{"compound": "rhombohedral BiAlO3", "method": "HSE06@PBE", "calculated smallest valence-to-conduction band gap at the same k-point [eV]": 4.039}
{"compound": "ordered W0.5Mo0.5Te2", "space_group": "Pm, monoclinic", "system": "nanosheet, 2-layer", "method": "GGA-PBEsol", "work function Φ [eV]": 4.47}
{"compound": "δ′-NbN", "space_group": "P63/mmc", "system": "(10-10) surface, 5.1 Å film", "method": "r²SCAN", "work function Φ [eV]": 3.64, "measured": "NbN (phase not stated): work function = 3.92 eV"}
{"compound": "ordered Ge0.4Si0.6C", "space_group": "P3m1, trigonal", "system": "neutral C vacancy (VC) (site 2 of 5), supercell size: 40 atoms", "method": "GGA-PBE", "remark": "doubtful: the moment doesn't fit the electron count, so bands are partly filled on this k-mesh", "total spin magnetic moment of the cell [Bohr magnetons]": 0.875, "maximum site-projected spin moment [Bohr magnetons]": 0.131}
{"compound": "bcc elemental iron", "method": "MEAM (force field)", "volume per atom [Å^3/atom]": 11.7, "measured": "volume = 11.78 Å³/atom (298 K, diffraction)"}
{"compound": "LiH2N", "space_group": "C2, monoclinic", "system": "Cd on the Li site (CdLi) (4-fold site), 1 of 8 replaced", "method": "GGA-PBEsol", "lattice parameter a [Å]": 7.383, "length of lattice vector c [Å]": 5.338, "⟨d_NN⟩ (dopant site, 4-fold coordination) [Å]": 2.299, "volume change per atom [%]": 17.44}
{"compound": "beta-gallia(100) slab", "system": "6.0 Å thin film", "method": "GGA-PBE", "calculated electronic band gap [eV]": 2.21, "measured": "bulk Ga2O3 (β, C2/m): optical gap = 4.7 eV (single crystal, (100) face, UV transmission)"}
{"compound": "titanium disilicide", "system": "(010) surface slab, thickness ~8 Å, Ge replacing the outermost Si atoms", "method": "LDA", "work function Φ [eV]": 4.76}
{"compound": "TaMoS4", "space_group": "Pm", "system": "sheet, 2 layers", "method": "PBE+D3(BJ)", "cleavage energy [J m⁻²]": 0.63}
{"compound": "InGa3Te2Se2", "space_group": "P3m1", "system": "Sn substituting for In, 25% Sn", "method": "r2SCAN+D3(BJ)", "remark": "doubtful: the moment doesn't fit the electron count, so bands are partly filled on this k-mesh", "total spin magnetic moment of the cell [Bohr magnetons]": 0.667, "maximum site-projected spin moment [Bohr magnetons]": 0.089}
{"compound": "LiMnAs", "space_group": "P4/nmm", "system": "Zn substituting for Li, 1 in 8", "method": "LDA", "total spin magnetic moment of the cell [Bohr magnetons]": 0.000, "maximum site-projected spin moment [Bohr magnetons]": 3.486}
{"compound": "ordered Zr0.5Hf0.5N(110) slab", "space_group": "P4/mmm, tetragonal", "system": "4.5 Å thin film", "method": "LDA", "DOS within ~0.2 eV of E_F [states/eV per atom]": 0.463}
{"compound": "Ti3VCN", "space_group": "Imm2, orthorhombic", "method": "GGA-PBE", "E_form [eV/atom]": -0.93}
{"compound": "Ta2NbSi6", "space_group": "C222, orthorhombic", "system": "Zr on the Nb site (ZrNb), 1 of 4 replaced", "method": "GGA-PBEsol", "remark": "doubtful: it includes the strain energy of another functional's geometry", "ΔE_sub [eV]": 0.06}
{"compound": "PdNiGe2(010) slab", "space_group": "Pmc21, orthorhombic", "system": "5.9 Å thin film", "method": "GGA-PBE", "DOS within ~0.2 eV of E_F [states/eV per atom]": 0.542}
{"compound": "MgAl2", "space_group": "I4/mmm", "system": "neutral Al-on-Mg antisite, 27-atom cell, Mg-rich", "method": "GGA-PBEsol", "remark": "doubtful: it includes the strain energy of another functional's geometry", "ΔE_f [eV]": -0.07}